DFT results

formula & symmetry & system & observed & theory & remark & result \\
\hline
Mg$_{3}$Zn$_{2}$O$_{5}$ & C2/m & (100)-oriented surface, 8.7 Å film & - & SevenNet-l3i5 (machine-learned potential) & - & γ$_{surf}$ 2.2 J/m² \\
MgZn$_{2}$O$_{3}$ & Immm & (001)-oriented surface, 9.0 Å film & - & PBEsol & - & mean NN distance 2.050 Å; vertical distance between the film's topmost and bottommost nuclei 7.355 Å; minimum interatomic distance 2.011 Å \\
SrCaH$_{4}$ & Pmc2$_{1}$ & (010)-oriented surface, 6.9 Å film & - & PBEsol & - & EA 1.2 eV \\
TiPtSi$_{2}$ & P2$_{1}$/m & (010)-oriented surface, 3.7 Å film & - & WC & - & work function Φ 4.5 eV \\
Mg4ZnO5 & C2/m & neutral O vacancy (next to 5 Mg and 1 Zn), 30-atom cell, from the pure elements & - & r2SCAN & - & formation enthalpy 6.7 eV \\
CuCrS$_{2}$ (copper chromium disulfide) & R3m & - & - & WC & - & magnetization M 0.8 μ_B/atom \\
Pt$_{3}$CoGe$_{2}$Si$_{2}$ & Pm & - & - & PBE & - & unit-cell edge length a 5.546 Å; lattice parameter b 3.602 Å; c 6.064 Å; ρ 11.59 g/cc; mean NN distance 2.406 Å; Co–neighbour distance averaged over the 10 closest atoms 2.618 Å \\
InGaSe$_{2}$ & P3m1 & two-dimensional crystal, 1 layer & - & r2SCAN+D3(BJ) & doubtful: it includes the strain energy of another functional's geometry & ΔE$_{f}$ -0.6 eV atom⁻¹ \\
SnPtSe$_{4}$ & C2/m & - & - & PBE+D3(BJ) & - & unit-cell edge length a 12.70 Å; lattice parameter b 3.810 Å; c 6.576 Å; ρ 7.646 g/cc; mean NN distance 2.564 Å; conventional unit cell angle β 120.7 ° \\
3R-tungsten(IV) sulfide & R3m & two-dimensional crystal, 3 layers & - & r2SCAN+D3(BJ) & - & CBM effective mass 0.30 m_e \\
WNbO$_{4}$ & Cmmm & (010)-oriented surface, 3.5 Å film & - & PBE & - & γ$_{surf}$ 1.2 J/m² \\
CdCl$_{2}$ (cadmium dichloride) & R-3m & two-dimensional crystal, 2 layers & - & HSE06@PBE & - & EA 3.9 eV \\
bcc indium metal & - & - & - & LAK & doubtful & density of electronic states g(E) within roughly 0.4 eV on either side of the Fermi level 0.562 states/eV per atom \\
WMo3SeSTe6 & Pm & - & - & rev-vdW-DF2 & - & Se–neighbour distance averaged over the 3 closest atoms 2.551 Å; S–neighbour distance averaged over the 3 closest atoms 2.433 Å \\
BaPtAs & P213 & (001) surface, 10.2 Å film & - & PET-OMat-S (machine-learned potential) & - & γ$_{surf}$ 0.6 J/m² \\
Cu2Sb2Se5 & P-3m1 & sheet, 1 layer & - & PBE+D3(BJ) & - & work function Φ 4.9 eV \\
Mn$_{2}$Fe$_{2}$Co & C2/m & (100)-oriented surface, 17.2 Å film & - & RPBE & - & density of electronic states g(E) within roughly 0.2 eV on either side of the Fermi level 1.165 states/eV per atom; spin polarization near the Fermi level 24.83 %; maximum local spin moment 3.348 μB \\
CoCu & P-3m1 & (10-10)-oriented surface, 4.3 Å film & - & PBEsol & - & magnetization M 0.8 μ_B/atom \\
ZrSSe & P-3m1 & two-dimensional crystal, 2 layers & - & r2SCAN+rVV10 & - & ionization energy 6.7 eV \\
BiSbTe$_{2}$ & P3m1 & As$_\text{Sb}$ defect (site 1 of 3), 1 in 9 & - & PET-OMAD-S+D3(BJ) (machine-learned potential) & - & substitution energy 0.1 eV \\
Sc2In3AlN6 & C2/m & - & - & PBEsol & without LO-TO splitting & ω$_{max}$(Γ) 606 cm-1 \\
ZnIn$_{2}$Te$_{2}$Se$_{2}$ & Fmm2 & - & - & r2SCAN & - & ΔE$_{f}$ -0.6 eV atom⁻¹ \\
NbP (niobium monophosphide) & I4$_{1}$md & neutral Nb$_\text{i}$ defect, 36-atom cell, P-rich & - & PBE & doubtful & formation enthalpy 7.0 eV \\
TaNbP$_{2}$ & Cm & - & - & PBE & - & minimum interatomic distance 2.536 Å \\
Na$_{2}$Bi$_{2}$SeS$_{3}$ & Imm2 & - & - & SevenNet-l3i5 (machine-learned potential) & - & ΔE$_{f}$ -0.7 eV atom⁻¹ \\
Mn$_{2}$NiSi & I-4m2 & - & - & PBEsol & doubtful & mean atomic volume 11 Å³/atom \\
Sr2NF & R-3m & (11-20) surface, 5.7 Å film & - & PET-MAD-S 1.6 (machine-learned potential) & - & γ$_{surf}$ 1.2 J/m² \\
Sb$_{2}$SeTe$_{2}$ & R3m & two-dimensional crystal, 1 layer & bulk Sb2SeTe2 (alloy, R-3m): band gap = 0.42 eV (98 K, FTIR) & PBE0@PBE & - & calculated minimum vertical band gap 1.745 eV \\
HfZr$_{2}$N$_{3}$ & P-3m1 & F$_\text{N}$ defect (next to 6 Zr), 16.7% F & - & PBE & - & density of electronic states g(E) within roughly 0.4 eV on either side of the Fermi level 0.397 states/eV per atom \\
RhMnS4 & P21/c & (010) surface, 5.5 Å film & - & PET-OMat-S (machine-learned potential) & - & γ$_{surf}$ 0.7 J/m² \\
tetragonal SrHfO3 & I4/mcm & (100) surface, 8.6 Å film & - & PBEsol & - & γ$_{surf}$ 1.4 J/m² \\
Ta & - & (001) film, about 13 Å thick & - & PBEsol & - & unit-cell edge length a 3.282 Å; mean NN distance 2.781 Å; vertical distance between the top and bottom atoms 11.15 Å \\